{"compound": "SrAu2Si2", "space_group": "I4/mmm", "method": "DFT (PBEsol)", "minimum optical phonon frequency ω_min at the Γ point (imaginary modes negative) [cm⁻¹]": 58.57}
{"compound": "ordered Sn0.25Si0.75", "space_group": "P-3m1", "system": "uniaxially strained by +4.5% along [0001]", "method": "DFT (PBEsol)", "atomic volume [Å3/atom]": 24.0}
{"compound": "ordered InP0.6Sb0.4", "space_group": "I-4m2", "method": "DFT (PBEsol)", "atomic volume [Å3/atom]": 28.8}
{"compound": "SnB2O3H2", "space_group": "P31m", "method": "r2SCAN meta-GGA", "orientationally averaged electronic relative permittivity εr,∞": 4.081, "orientationally averaged refractive index in the long-wavelength limit": 2.020, "Δn (ne − no)": 0.034}
{"compound": "Hg3SSe2", "space_group": "P3m1", "system": "at a pressure of 4 GPa", "method": "mBEEF", "atomic volume [Å3/atom]": 26.6}
{"compound": "Si", "space_group": "P2_1/m", "method": "DFT (PBEsol)", "atomic volume [Å3/atom]": 20.6, "measured": "Si (Fd-3m): volume = 20.02 Å³/atom (298 K, diffraction)"}
{"compound": "Sc4HfTiCo6", "space_group": "I4/mmm", "method": "SevenNet-0 (machine-learned potential)", "atomic volume [Å3/atom]": 15.0}
{"compound": "Ta2VIr3Rh3Zn3", "space_group": "Imm2", "method": "DFT-LDA", "remark": "doubtful: it includes the strain energy of another functional's geometry", "E_f [eV/atom]": -0.55}
{"compound": "BaSrAgAuO4", "space_group": "P-1", "method": "DFT (PBEsol)", "bulk modulus B0 [GPa]": 85}
{"compound": "MgLa2SiO6", "space_group": "I4/m", "system": "(001) plane strained biaxially by +2.4%", "method": "DFT-LDA", "calculated lowest direct bandgap [eV]": 3.697}
{"compound": "B8As7P", "space_group": "P3m1", "method": "DFT (PBEsol)", "E_f [eV/atom]": -0.07}
{"compound": "GeSiCSn", "space_group": "P-4m2", "method": "DFT (PBEsol)", "atomic volume [Å3/atom]": 18.1}